Simulation summary

With r²SCAN, we obtain for the (1 1 2) facet of scheelite-type lead tungstate a surface energy of 0.39 J/m2.
With r²SCAN, we obtain for lutetium pyrosilicate (space group P21/c) (temperature: 300) a lattice thermal conductivity in its best direction at 300 K by the Boltzmann equation in r2SCAN of 7.77 W/(m K), a mean lattice thermal conductivity with one isotope of each element at 300 K by the Boltzmann equation in r2SCAN of 6.63 W/(m K), a share of the heat-carrying phonons' scattering that is by four-phonon collisions at 300 K by the Boltzmann equation in r2SCAN of 9.1 %, a free path beyond which half of the heat is carried at 300 K by the Boltzmann equation in r2SCAN of 66.1 nm, a lattice thermal conductivity along a at 300 K by the Boltzmann equation in r2SCAN of 7.10 W/(m K) and a lattice thermal conductivity along b at 300 K by the Boltzmann equation in r2SCAN of 6.05 W/(m K). Experiment gives Lu2Si2O7 (C2/m) a thermal conductivity of 4.4 W/(m K) (295 K).
With r²SCAN+rVV10, we obtain for LiTaCoIn (space group F-43m) a volume of 14.1 Å³/atom.
Calculations on SrThP2 (space group I41/amd) with r²SCAN+rVV10 yield a formation energy of -1.59 eV/atom.
Calculations on Nb2VGa2 (space group P4/mbm) with r²SCAN+rVV10 (remark: the magnetic order is undecided) yield a net magnetic moment of 0.05 μB/atom.
With r²SCAN, we obtain for half-Heusler MgCuSn a phonon-limited resistivity at 300 K along the best direction in r2SCAN of 5.81 μΩ cm, a ratio of the highest to the lowest resistivity by direction in r2SCAN of 1.00, a phonon-limited resistivity at 77 K by Ziman's formula in r2SCAN of 0.91 μΩ cm, a rise of the phonon-limited resistivity with temperature at 300 K in r2SCAN of 0.362 % per K, a Drude lifetime of the electrons at 300 K of 16.6 fs and a plasma energy in r2SCAN of 7.12 eV.
Calculations on MgRh2TiO6 (space group R3) with r²SCAN+U yield a bulk modulus of 219 GPa.
With PBEsol, we obtain for BaPdS (space group P213) a density of 6.55 g/cm³ and an energy above competing phases of 181 meV/atom.
With PBEsol, we obtain for Mg3Ta3Pd4 (space group P4/mmm) a formation energy of -0.48 eV/atom.
With r²SCAN, we obtain for SrCa6Pd3O12 (space group P2/c) a calculated band gap of 1.91 eV.
With r²SCAN+rVV10, we obtain for BeCd2ZnAs8 (space group C222) a formation energy of -0.10 eV/atom.
Calculations on ScZr3N (space group Pm-3m) with G0W0@r²SCAN yield a lifetime of electrons at 2 eV by G0W0 of 3.7 fs, an inelastic mean free path of electrons at 2 eV by G0W0 of 1.2 nm, an inelastic mean free path of electrons at 5 eV by G0W0 of 0.4 nm, a lifetime of holes at 2 eV by G0W0 of 2.6 fs and an inelastic mean free path of holes at 2 eV by G0W0 of 1.0 nm.
With r²SCAN+rVV10, we obtain for the (010) surface of TlNbSe3 (space group P21/c) (another cut) a surface energy of 0.37 J/m2.
With HSE06, we obtain for K3Na2LiAsP17 (space group P1) a calculated band gap of 2.28 eV.
Calculations on ThHfZr4Ge2O16 (space group P2) with r²SCAN yield a bulk modulus of 195 GPa.
Calculations on Rb11Ag3O5 (space group R3m) with rev-vdW-DF2 yield a formation energy of -0.79 eV/atom.
With r²SCAN+rVV10, we obtain for SrSe3 (space group Pca21) a lattice thermal conductivity along a at 300 K by the Boltzmann equation in r2SCAN of 0.58 W/(m K), a lattice thermal conductivity along b at 300 K by the Boltzmann equation in r2SCAN of 0.62 W/(m K), a lattice thermal conductivity along c at 300 K by the Boltzmann equation in r2SCAN of 0.57 W/(m K), a free path beyond which half of the heat is carried at 300 K by the Boltzmann equation in r2SCAN of 15.6 nm, a mean lattice thermal conductivity with one isotope of each element at 300 K by the Boltzmann equation in r2SCAN of 0.59 W/(m K) and a share of the heat-carrying phonons' scattering that is by four-phonon collisions at 300 K by the Boltzmann equation in r2SCAN of 7.5 %.
With r²SCAN, we obtain for the (1 1 1) facet of dirhodium phosphide (space group Fm-3m) a surface energy of 1.72 J/m2.
With r²SCAN, we obtain for molybdenum difluoride dioxide (space group Cmcm) a highest vibration at Γ, without the longitudinal shift of 907 cm⁻¹, a strongest Raman line between 700 and 1400 cm⁻¹ of 903 cm⁻¹, a scattering efficiency of the strongest Raman line between 700 and 1400 cm⁻¹ of 1634.8 10⁻⁹ per cm and steradian, a share of the strongest Raman line between 700 and 1400 cm⁻¹ in the spectrum's area of 55 % and a scattering efficiency of all the Raman lines between 700 and 1400 cm⁻¹, longitudinal ones aside of 2518.6 10⁻⁹ per cm and steradian.
Calculations on ThV4O12 (space group Pbcn) with r²SCAN yield a shear modulus of 20 GPa and a Young's modulus of 46 GPa.
With the Boltzmann equation for a metal (r²SCAN, scaled by Ziman's formula, with PBEsol's spin-orbit correction), we obtain for Ge2Te3 (space group P-3m1) (spin-orbit: if heavy) a phonon-limited resistivity at 77 K by Ziman's formula in r2SCAN, with any correction for spin-orbit coupling of 11.04 μΩ cm.
Calculations on ZnGa2SnN4 (space group I-4) with DD-r²SCANH with spin-orbit coupling yield a calculated band gap of 2.20 eV.
With r²SCAN+rVV10, we obtain for Ba7Pt2Bi2 (space group Imm2) a volume of 40.1 Å³/atom.
Calculations on CoPt3 (space group Pm-3m) (double counting: fixed, bands: r2scan, kelvin: 600) with r²SCAN+DMFT at 600 K with a fixed double counting (remark: with mostly assumed scattering) yield a paramagnet's electronic thermal conductivity at 600 K by DMFT of 50.9 W/(m K).